PBE0@PBE run on ZnGa6SiN8 (space group Pm) finished: calculated band gap = 3.8 eV
GGA-PBEsol run on monoclinic Sn2GeSi7 (space group Cm), +2% equibiaxial strain in (010) (remark: doubtful: the gap is so narrow that the bands may be crossed or inverted) finished: calculated band gap = 0.1 eV
GGA-PBE run on NaAgBrI (space group R3m) finished: calculated band gap = 1.9 eV
HSE run on gamma-CuI (space group F-43m), +2% biaxial strain in the (111) plane finished: calculated band gap = 2.0 eV [observed: unstrained CuI (F-43m): band gap 2.95 eV]
HSE run on tetragonal Al6Sb5Bi (space group P-4m2) finished: calculated band gap = 1.6 eV
BLYP run on orthorhombic TaWAs2 (space group Pmm2), uniaxially strained by -0.5% along [001] finished: calculated band gap = 0.0 eV
GGA-PBEsol run on Pt3S4 (space group Fd-3m) finished: calculated band gap = 0.0 eV
HSE run on tetragonal GeO2, +0.75% equibiaxial strain in (001) finished: calculated band gap = 2.7 eV [observed: unstrained GeO2 (rutile, P42/mnm): band gap 4.68 eV (10 K, optical absorption)]
PBE0 run on monoclinic ScLuF6 (space group P2/m), in the unit cell of YLuF6 finished: calculated band gap = 8.3 eV
rVV10 run on monoclinic W4STe7 (space group Pm) finished: calculated band gap = 0.6 eV
GGA-PBE run on orthorhombic HfTaNb2Si4 (space group Pmmm) finished: calculated band gap = 0.0 eV
r²SCAN run on monoclinic AuSbS2 (space group C2/m) finished: calculated band gap = 0.0 eV
GGA-PBE run on orthorhombic Hf2Nb3CN4 (space group Immm) finished: calculated band gap = 0.0 eV
GGA-PBEsol run on NaReO4 (space group I41/a) finished: calculated band gap = 3.5 eV
GGA-PBE run on Ni3Ga2Sn2 (space group Cm), +2% uniaxial strain along [100], other dimensions held finished: calculated band gap = 0.0 eV
HSE06@PBE run on KInP2S7 (space group C2), +3% biaxial strain in the (010) plane, other dimensions held finished: calculated band gap = 3.0 eV